In the lab, unstrained SiO2 (P42/mnm) shows an optical gap of 8.75 eV (single crystal, 290 K, optical absorption threshold). According to DFT-HSE06, SiO2 in C2/c (+0.8% biaxial strain in the (010) plane) has a calculated direct gap Eg,dir of 7.282 eV. In experiments on Bi (R-3m), the volume is 34.99 Å³/atom (4 K, diffraction). According to BLYP, simple cubic Bi in Pm-3m has a volume per atom of 38 A^3/atom. At the SevenNet-l3i5 (machine-learned potential) level, cubic LiCaAuAl in No. 216 (remark: without LO-TO splitting) shows a top zone-centre optical mode of 305 cm^-1. According to PET-MAD-S 1.6 (machine-learned potential), orthorhombic Ag3CuIn8 in No. 21 has a min. optical phonon freq. at Γ (imag. as negative) of 30.15 cm^-1. At the WC level, rhombohedral ScInO3 in No. 155 shows a calculated direct gap Eg,dir of 3.064 eV. At the MACE-MPA-0 (machine-learned potential) level, tetragonal ordered In0.5Al0.5YN2 in No. 115 shows a min. optical phonon freq. at Γ (imag. as negative) of 95.84 cm^-1. At the PBE+D3 level, K2Ag2SeTe in P4mm (remark: without LO-TO splitting) shows a top zone-centre optical mode of 136 cm^-1. According to DFT-PBE, rhombohedral Pb6GaBi in No. 166 has a ρ_calc of 10.34 g/cc, a mean nearest-neighbour (NN) spacing of 3.375 Å, an a-axis lattice constant of 5.532 Å, a unit cell dimension c of 27.66 Å and a mean first-shell distance ⟨R⟩ for the Pb site of 3.540 Å.